First-principles data

## trigonal InGaN2 in #156
PET-OMat-S (machine-learned potential) results
volume: 13.9 Å3/atom

## rock-salt CaSe in Fm-3m
PET-OMat-S (machine-learned potential) results
volume: 26.6 Å3/atom

## trigonal Zn2SSe in #156
PET-OMAD-S (machine-learned potential) results
volume: 20.8 Å3/atom

## tetragonal ScMg4 in #87
DFT (PBEsol) results
volume: 22.6 Å3/atom

## niccolite (NiAs)
SCAN results
volume: 13.8 Å3/atom
expt.: volume 14.07 Å³/atom (diffraction)

## body-centered cubic Na, (110)-plane biaxial strain: -0.5%
EAM (force field) results
volume: 39.2 Å3/atom
expt.: unstrained Na (Im-3m): volume 37.71 Å³/atom (5 K, diffraction)

## WHfN2 in P-6m2
DFT (PBE) results
volume: 11.0 Å3/atom

## cuprite (Cu2O), (001)-plane biaxial strain: -0.5%
SCAN results
volume: 12.7 Å3/atom
expt.: unstrained Cu2O (Pn-3m): volume 12.97 Å³/atom (diffraction)